[a learned potential, on a structure that the potential relaxed and DFT didn't] Ba2N8Zr5 (C2/m, no. 12): equilibrium volume V0 from ML force field relaxation only (no DFT relaxation) = 14.98 Å³ per atom, MLFF formation energy E_form of the MLFF-optimised structure without DFT re-optimisation = -1.422 eV atom⁻¹, ΔE_MLIP vs. competing phases (MLIP-relaxed, not DFT-relaxed) = 138 meV per atom
[a learned potential, on a structure that the potential relaxed and DFT didn't] W9RuAs8 (P4/m): equilibrium volume V0 from ML force field relaxation only (no DFT relaxation) = 16.61 Å³ per atom, MLFF formation energy E_form of the MLFF-optimised structure without DFT re-optimisation = -0.028 eV atom⁻¹, ΔE_MLIP vs. competing phases (MLIP-relaxed, not DFT-relaxed) = 124 meV per atom
[a learned potential, on a structure that the potential relaxed and DFT didn't] CIrRe2 (P-6m2, no. 187): equilibrium volume V0 from ML force field relaxation only (no DFT relaxation) = 12.11 Å³ per atom, MLFF formation energy E_form of the MLFF-optimised structure without DFT re-optimisation = 0.001 eV atom⁻¹, ΔE_MLIP vs. competing phases (MLIP-relaxed, not DFT-relaxed) = 187 meV per atom
[a learned potential, on a structure that the potential relaxed and DFT didn't] AlLi3Te3 (Cmcm, no. 63): equilibrium volume V0 from ML force field relaxation only (no DFT relaxation) = 28.18 Å³ per atom, MLFF formation energy E_form of the MLFF-optimised structure without DFT re-optimisation = -0.905 eV atom⁻¹, ΔE_MLIP vs. competing phases (MLIP-relaxed, not DFT-relaxed) = 113 meV per atom
[a learned potential, on a structure that the potential relaxed and DFT didn't] BeGeHf2Nb3Si2 (Pnma, no. 62): equilibrium volume V0 from ML force field relaxation only (no DFT relaxation) = 16.08 Å³ per atom, MLFF formation energy E_form of the MLFF-optimised structure without DFT re-optimisation = -0.717 eV atom⁻¹, ΔE_MLIP vs. competing phases (MLIP-relaxed, not DFT-relaxed) = 8 meV per atom
[a learned potential, on a structure that the potential relaxed and DFT didn't] AsBe3Te2 (Imm2, no. 44): equilibrium volume V0 from ML force field relaxation only (no DFT relaxation) = 20.03 Å³ per atom, MLFF formation energy E_form of the MLFF-optimised structure without DFT re-optimisation = -0.292 eV atom⁻¹, ΔE_MLIP vs. competing phases (MLIP-relaxed, not DFT-relaxed) = 150 meV per atom
[a learned potential, on a structure that the potential relaxed and DFT didn't] Hf2LaN10Ta2Y3 (Amm2, no. 38): equilibrium volume V0 from ML force field relaxation only (no DFT relaxation) = 13.02 Å³ per atom, MLFF formation energy E_form of the MLFF-optimised structure without DFT re-optimisation = -1.620 eV atom⁻¹, ΔE_MLIP vs. competing phases (MLIP-relaxed, not DFT-relaxed) = 47 meV per atom
[a learned potential, on a structure that the potential relaxed and DFT didn't] B16Bi7Hf12K (P3m1, no. 156): equilibrium volume V0 from ML force field relaxation only (no DFT relaxation) = 16.10 Å³ per atom, MLFF formation energy E_form of the MLFF-optimised structure without DFT re-optimisation = -0.762 eV atom⁻¹, ΔE_MLIP vs. competing phases (MLIP-relaxed, not DFT-relaxed) = 57 meV per atom
[a learned potential, on a structure that the potential relaxed and DFT didn't] Pd2InGa (P4/mmm): equilibrium volume V0 from ML force field relaxation only (no DFT relaxation) = 15.60 Å³ per atom, MLFF formation energy E_form of the MLFF-optimised structure without DFT re-optimisation = -0.650 eV atom⁻¹, ΔE_MLIP vs. competing phases (MLIP-relaxed, not DFT-relaxed) = 42 meV per atom
[a learned potential, on a structure that the potential relaxed and DFT didn't] La2O7Si2 (C2/m, no. 12): equilibrium volume V0 from ML force field relaxation only (no DFT relaxation) = 14.53 Å³ per atom, MLFF formation energy E_form of the MLFF-optimised structure without DFT re-optimisation = -3.554 eV atom⁻¹, ΔE_MLIP vs. competing phases (MLIP-relaxed, not DFT-relaxed) = 73 meV per atom; vs experiment: La2O7Si2 (P-1): volume 13.17 Å³/atom (diffraction)
[a learned potential, on a structure that the potential relaxed and DFT didn't] CdI2Se3 (P-1, no. 2): equilibrium volume V0 from ML force field relaxation only (no DFT relaxation) = 33.23 Å³ per atom, MLFF formation energy E_form of the MLFF-optimised structure without DFT re-optimisation = -0.317 eV atom⁻¹, ΔE_MLIP vs. competing phases (MLIP-relaxed, not DFT-relaxed) = 36 meV per atom
[a learned potential, on a structure that the potential relaxed and DFT didn't] AlLuSc (P4mm, no. 99): equilibrium volume V0 from ML force field relaxation only (no DFT relaxation) = 22.52 Å³ per atom, MLFF formation energy E_form of the MLFF-optimised structure without DFT re-optimisation = -0.298 eV atom⁻¹, ΔE_MLIP vs. competing phases (MLIP-relaxed, not DFT-relaxed) = 45 meV per atom
[a learned potential, on a structure that the potential relaxed and DFT didn't] Gd2IrTe (Cmcm, no. 63): equilibrium volume V0 from ML force field relaxation only (no DFT relaxation) = 25.30 Å³ per atom, MLFF formation energy E_form of the MLFF-optimised structure without DFT re-optimisation = -1.172 eV atom⁻¹, ΔE_MLIP vs. competing phases (MLIP-relaxed, not DFT-relaxed) = 23 meV per atom
[a learned potential, on a structure that the potential relaxed and DFT didn't] IrOsTa3W3 (Im-3, no. 204): equilibrium volume V0 from ML force field relaxation only (no DFT relaxation) = 16.15 Å³ per atom, MLFF formation energy E_form of the MLFF-optimised structure without DFT re-optimisation = -0.206 eV atom⁻¹, ΔE_MLIP vs. competing phases (MLIP-relaxed, not DFT-relaxed) = 116 meV per atom
[a learned potential, on a structure that the potential relaxed and DFT didn't] Ge4O14Sr3Zn3 (P1, no. 1): equilibrium volume V0 from ML force field relaxation only (no DFT relaxation) = 14.21 Å³ per atom, MLFF formation energy E_form of the MLFF-optimised structure without DFT re-optimisation = -2.352 eV atom⁻¹, ΔE_MLIP vs. competing phases (MLIP-relaxed, not DFT-relaxed) = 46 meV per atom
[a learned potential, on a structure that the potential relaxed and DFT didn't] Ba2InPt (Amm2, no. 38): equilibrium volume V0 from ML force field relaxation only (no DFT relaxation) = 34.09 Å³ per atom, MLFF formation energy E_form of the MLFF-optimised structure without DFT re-optimisation = -0.541 eV atom⁻¹, ΔE_MLIP vs. competing phases (MLIP-relaxed, not DFT-relaxed) = 79 meV per atom
[a learned potential, on a structure that the potential relaxed and DFT didn't] BiAs3O6 (P212121): equilibrium volume V0 from ML force field relaxation only (no DFT relaxation) = 15.65 Å³ per atom, MLFF formation energy E_form of the MLFF-optimised structure without DFT re-optimisation = -1.309 eV atom⁻¹, ΔE_MLIP vs. competing phases (MLIP-relaxed, not DFT-relaxed) = 54 meV per atom
[a learned potential, on a structure that the potential relaxed and DFT didn't] Li4Mn3WO8 (P4332): equilibrium volume V0 from ML force field relaxation only (no DFT relaxation) = 9.91 Å³ per atom, MLFF formation energy E_form of the MLFF-optimised structure without DFT re-optimisation = -2.203 eV atom⁻¹, ΔE_MLIP vs. competing phases (MLIP-relaxed, not DFT-relaxed) = 71 meV per atom
[a learned potential, on a structure that the potential relaxed and DFT didn't] Hf24O64PbSi7 (C2, no. 5): equilibrium volume V0 from ML force field relaxation only (no DFT relaxation) = 10.58 Å³ per atom, MLFF formation energy E_form of the MLFF-optimised structure without DFT re-optimisation = -3.618 eV atom⁻¹, ΔE_MLIP vs. competing phases (MLIP-relaxed, not DFT-relaxed) = 58 meV per atom
[a learned potential, on a structure that the potential relaxed and DFT didn't] CsTa6Te4 (P4/mmm): equilibrium volume V0 from ML force field relaxation only (no DFT relaxation) = 25.97 Å³ per atom, MLFF formation energy E_form of the MLFF-optimised structure without DFT re-optimisation = -0.370 eV atom⁻¹, ΔE_MLIP vs. competing phases (MLIP-relaxed, not DFT-relaxed) = 81 meV per atom
[a learned potential, on a structure that the potential relaxed and DFT didn't] MgNiO3 (R-3, no. 148): equilibrium volume V0 from ML force field relaxation only (no DFT relaxation) = 9.26 Å³ per atom, MLFF formation energy E_form of the MLFF-optimised structure without DFT re-optimisation = -1.735 eV atom⁻¹, ΔE_MLIP vs. competing phases (MLIP-relaxed, not DFT-relaxed) = 47 meV per atom
[a learned potential, on a structure that the potential relaxed and DFT didn't] CsHf9N12 (C2/m, no. 12): equilibrium volume V0 from ML force field relaxation only (no DFT relaxation) = 15.78 Å³ per atom, MLFF formation energy E_form of the MLFF-optimised structure without DFT re-optimisation = -1.640 eV atom⁻¹, ΔE_MLIP vs. competing phases (MLIP-relaxed, not DFT-relaxed) = 67 meV per atom
[a learned potential, on a structure that the potential relaxed and DFT didn't] O24Sn7Sr8Te (P-1, no. 2): equilibrium volume V0 from ML force field relaxation only (no DFT relaxation) = 13.20 Å³ per atom, MLFF formation energy E_form of the MLFF-optimised structure without DFT re-optimisation = -2.515 eV atom⁻¹, ΔE_MLIP vs. competing phases (MLIP-relaxed, not DFT-relaxed) = 42 meV per atom
[a learned potential, on a structure that the potential relaxed and DFT didn't] TiReN2 (P63/mmc): equilibrium volume V0 from ML force field relaxation only (no DFT relaxation) = 9.67 Å³ per atom, MLFF formation energy E_form of the MLFF-optimised structure without DFT re-optimisation = -0.331 eV atom⁻¹, ΔE_MLIP vs. competing phases (MLIP-relaxed, not DFT-relaxed) = 582 meV per atom
[a learned potential, on a structure that the potential relaxed and DFT didn't] Ga2O3 (P4_2/nmc, no. 137): equilibrium volume V0 from ML force field relaxation only (no DFT relaxation) = 10.34 Å³ per atom, MLFF formation energy E_form of the MLFF-optimised structure without DFT re-optimisation = -2.259 eV atom⁻¹, ΔE_MLIP vs. competing phases (MLIP-relaxed, not DFT-relaxed) = 17 meV per atom; vs experiment: Ga2O3 (C2/m): volume 10.44 Å³/atom (273 K, diffraction), formation enthalpy -1091 kJ/mol, or -2.261 eV/atom
[a learned potential, on a structure that the potential relaxed and DFT didn't] MgNi4Sb2 (I4/mcm): equilibrium volume V0 from ML force field relaxation only (no DFT relaxation) = 15.39 Å³ per atom, MLFF formation energy E_form of the MLFF-optimised structure without DFT re-optimisation = -0.278 eV atom⁻¹, ΔE_MLIP vs. competing phases (MLIP-relaxed, not DFT-relaxed) = 55 meV per atom
[a learned potential, on a structure that the potential relaxed and DFT didn't] HfMgO3 (R-3, no. 148): equilibrium volume V0 from ML force field relaxation only (no DFT relaxation) = 11.40 Å³ per atom, MLFF formation energy E_form of the MLFF-optimised structure without DFT re-optimisation = -3.522 eV atom⁻¹, ΔE_MLIP vs. competing phases (MLIP-relaxed, not DFT-relaxed) = 72 meV per atom
[a learned potential, on a structure that the potential relaxed and DFT didn't] Hf8KS10 (Pmm2, no. 25): equilibrium volume V0 from ML force field relaxation only (no DFT relaxation) = 19.36 Å³ per atom, MLFF formation energy E_form of the MLFF-optimised structure without DFT re-optimisation = -1.692 eV atom⁻¹, ΔE_MLIP vs. competing phases (MLIP-relaxed, not DFT-relaxed) = 84 meV per atom
[a learned potential, on a structure that the potential relaxed and DFT didn't] LuN3W (Iba2, no. 45): equilibrium volume V0 from ML force field relaxation only (no DFT relaxation) = 12.78 Å³ per atom, MLFF formation energy E_form of the MLFF-optimised structure without DFT re-optimisation = -0.972 eV atom⁻¹, ΔE_MLIP vs. competing phases (MLIP-relaxed, not DFT-relaxed) = 43 meV per atom
[a learned potential, on a structure that the potential relaxed and DFT didn't] Zr5PdGe2 (Cmcm): equilibrium volume V0 from ML force field relaxation only (no DFT relaxation) = 19.54 Å³ per atom, MLFF formation energy E_form of the MLFF-optimised structure without DFT re-optimisation = -0.682 eV atom⁻¹, ΔE_MLIP vs. competing phases (MLIP-relaxed, not DFT-relaxed) = 82 meV per atom
[a learned potential, on a structure that the potential relaxed and DFT didn't] AsS3Ta16 (P4mm, no. 99): equilibrium volume V0 from ML force field relaxation only (no DFT relaxation) = 17.39 Å³ per atom, MLFF formation energy E_form of the MLFF-optimised structure without DFT re-optimisation = -0.373 eV atom⁻¹, ΔE_MLIP vs. competing phases (MLIP-relaxed, not DFT-relaxed) = 62 meV per atom
[a learned potential, on a structure that the potential relaxed and DFT didn't] K6Ba4Mo6O25 (P-3): equilibrium volume V0 from ML force field relaxation only (no DFT relaxation) = 19.31 Å³ per atom, MLFF formation energy E_form of the MLFF-optimised structure without DFT re-optimisation = -2.394 eV atom⁻¹, ΔE_MLIP vs. competing phases (MLIP-relaxed, not DFT-relaxed) = 99 meV per atom